Simulation summary

Crystal  Symmetry  System  measured  Functional  Result
ScNi5  F-43m  -  -  PBEsol+SOC  density of states within about 0.2 eV of the Fermi level 1.447 states/eV per atom
Ni₃Cu  Fmmm, #69  -  -  PBEsol+SOC  density of states within about 0.4 eV of the Fermi level 1.348 states/eV per atom; largest spin moment on one atom 0.504 μB; largest orbital moment on one atom, in size 0.043 μB
LaAl3  Pm-3m  -  LaAl3 (P63/mmc): formation enthalpy = -176 kJ/mol, or -0.456 eV/atom (powder, direct calorimetry)  vdW-DF2  formation energy -0.33 eV/atom
Al₂PtSrSi  I4mm, #107  -  -  PET-OMAD-S (machine-learned potential)  shear modulus (Hill average) 43.70 GPa; Young's modulus (Hill average) 111.9 GPa; elastic constant C11 124.2 GPa; elastic constant C12 53.35 GPa; elastic constant C13 66.35 GPa; elastic constant C33 152.0 GPa
Ca3S2Te  P-3m1  -2.25% biaxial strain in the (0001) plane, other dimensions held  -  DD-r2SCANH  theoretical smallest direct gap 3.241 eV
CuAg₂W  Pmmm, #47  -  -  r2SCAN+D3(BJ)-ATM  formation energy 0.65 eV/atom
SnInAg₂Sb₂  R3m, #160  -1.5% [0001] uniaxial strain  -  PET-OMat-S (machine-learned potential)  energy relative to the unstrained cell 0.482 meV/atom; uniaxial stress, positive in tension -0.353 GPa
Mg3Sc4Ti  P4/mmm  -  -  PET-OMat-S (machine-learned potential)  bulk modulus 50 GPa